Simulation summary

Co2Ga3La3 (No. 63) by r²SCAN -> atomic volume 21.8 Å^3/atom
monoclinic F6S by r2SCAN+rVV10 -> atomic volume 11.7 Å^3/atom; vs experiment: volume = 12.64 Å³/atom (diffraction)
Si(CN2)2 (Pn-3m) by r²SCAN -> atomic volume 20.9 Å^3/atom
Zn2TeO5 (C2/c) by r²SCAN -> atomic volume 11.2 Å^3/atom
Ag2Cl4Ni (No. 65) by HSE06 -> atomic volume 23.6 Å^3/atom
ordered CdSiAs1.5P0.5 (No. 5) by HSE06 -> atomic volume 23.2 Å^3/atom
Fe9O16Ti3 (No. 2) by r2SCAN+U -> atomic volume 11.1 Å^3/atom
hexagonal BMg3N3 by r2SCANh -> atomic volume 12.3 Å^3/atom; vs experiment: volume = 12.46 Å³/atom (diffraction)
O4Y2 (No. 12) by r²SCAN -> atomic volume 12.9 Å^3/atom; vs experiment: O4Y2 (P21/c): volume = 17.16 Å³/atom (diffraction)
Ti3Co4Cu (R-3m) by PBEsol -> atomic volume 12.0 Å^3/atom
ErGaO3 (No. 185) by HSE06 -> atomic volume 12.0 Å^3/atom
CNTi2 (No. 166) by r²SCAN -> atomic volume 9.8 Å^3/atom